Computed values

Q: What does r2SCAN give for Fe6GaH2In (Fm-3m)?
A: The formation energy is 0.0 eV per atom.

Q: What does r2SCAN give for CCr3Ge (Cmcm) (without spin polarization)?
A: The bulk modulus is 225 GPa.

Q: What does HSE06 give for bismuth monosulfide (BiS) (C2/m)?
A: The calculated band gap is 0.0 eV.

Task: estimate the r2SCAN result for Al4Ce (I4/mmm).
Answer: net magnetic moment 0.2 μB per atom

Task: estimate the r2SCAN result for Ti4VAlTe2 (I4/mcm).
Answer: bulk modulus 118 GPa

Q: What does rev-vdW-DF2 give for Mg(OH)2·H2O (C2)?
A: The net magnetic moment is 0.0 μB per atom.

Q: What does r2SCAN give for CoFeGaSi (F-43m)?
A: The formation energy is -0.2 eV per atom.

Q: What does r2SCAN give for zinc telluride (ZnTe)?
A: The formation energy is -0.6 eV per atom.
In the lab, ZnTe (F-43m) shows a formation enthalpy of -119.2 kJ/mol (experimental value from handbooks).